Calculated properties

compound  space group  case  theory  theoretical bandgap energy [eV]  lab value
scheelite gadolinium niobate  -  +1.2% equibiaxial strain in (001)  HSE06  5.47  unstrained GdNbO4 (monoclinic fergusonite, C2/c): band gap 4.93 eV (powder, UV-vis diffuse reflectance)
PdV2S2Se4  C2/m  -  r²SCAN  0.00  -
W₂B (ditungsten boride)  I4/mcm  P = 6 GPa  HSE06  0.00  W2B (I4/mcm) at ambient pressure: band gap 0 eV (a metal, no gap)
Li₂BaCrO₄  I4̄2m  all spins aligned parallel  HSE06  3.43  -
Co₂AgS₄  Fd3̄m  P = 2.5 GPa  PBEsol+DMFT  0.00  -
NbMoSe₄  P3̄m1  -  TM  0.00  -
AuTaBr₆  R3̄  P = 2 GPa  HSE06  1.62  -
AgFe₂SbTe₄  C2  -  PBEsol  0.00  -
Zn₂WMoN₄  P6̄m2  -  rSCAN  0.42  -
Ba₄AsTe₂I  I4/mmm  cell parameters taken from Ba₄SbTe₂I  r²SCAN  1.13  -
Hf₂VSe₃Te₃  P3m1  cell parameters taken from Hf₂TaSe₃Te₃  PBEsol+DMFT  0.00  -
Ta3Cu5  P4/mmm  -  LDA (VWN)  0.00  -
Ta3NbN4  Imm2  -  PBEsol  0.00  -
NbFeIrNi  Pmmm  up-up-down spin configuration  MS0  0.00  -
C₁₄N₂H₆SeS  P1  P = 4.5 GPa  HSE06+D3(BJ)  2.02  -
Hg₂SO₄ (mercurous sulfate)  P2/c  +1.2% equibiaxial strain in (001)  r²SCAN+D3(BJ)  2.24  -
Au₅Al  Pmmn  -  HISS  0.00  -
Cu₂ZnGaTe₄  I4̄  +1% [100] uniaxial strain  HSE06  0.00  -
Al2ZnSnN4  Pm  -  HSE06  2.09  -
BSb (boron antimonide)  P4₂/mnm  -  r²SCANh  1.23  -
Cd₂SnGeP₂Bi₂  C2  -  r²SCAN  0.00  -
MnFe2CoNi  Fmm2  -1% uniaxial strain along [010]  r²SCAN  0.00  -
In₂AlN₃  P3m1  +0.5% [0001] uniaxial strain  HSE06@PBE  1.28  -
Na2SiSe3  Cmc21  -  PBEsol  2.08  -
Mg₃Al₂O₆  R3m  -  HSEsol  5.45  -
NaRbLa₂O₄  P6̄m2  -  HSE06  5.08  -
Ba₂BiTaO₆  R3̄  P = 4 GPa  PBEsol  2.30  Ba2BiTaO6 (R-3): band gap 3.2 eV (film, 40 nm, optical absorption)
BaSnF6  Fm-3m  -  B3LYP  8.28  -
Co₂CuAl₄  C2/m  -  r²SCAN+rVV10  0.00  -
Ti₅MoFe₆  Immm  +2.4% [100] uniaxial strain  PBEsol  0.00  -
Ta7Co  Im-3m  on the lattice of V7Co  HSE06  0.00  -
Sc3InO  Pm-3m  +1.5% uniaxial strain along [111]  HSE06  0.00  -